Computed values

| compound | symmetry | system | method | bulk modulus [GPa] | observed |
|---|---|---|---|---|---|
| HgZnSSe | P3m1 | - | LDA | 65 | - |
| CaO | - | at 8 GPa | LDA | 164 | CaO (Fm-3m) at ambient pressure: bulk modulus = 114 GPa (298 K, crystalline) |
| CaPd | Pm-3m | on the lattice of CaCd | PBE | 15 | - |
| alpha-GeTe | R3m | +2% biaxial strain in the (0001) plane | PBEsol | 40 | unstrained GeTe (rhombohedral, R3m): bulk modulus = 38.7 GPa (ceramic, 300 K, derived from ultrasonic sound velocities) |